Q: What does Stillinger-Weber (force field) give for cubic zinc monosulfide (-2% biaxial strain in the (001) plane)?
A: The atomic volume is 19 Å³ per atom.
As measured, unstrained ZnS (F-43m) has a volume of 19.84 Å³/atom (diffraction).

Task: estimate the GFN1-xTB (tight binding) result for ordered In0.5Ga0.5N (P-4m2) (-2.4% uniaxial strain along [001]).
Answer: atomic volume 15 Å³ per atom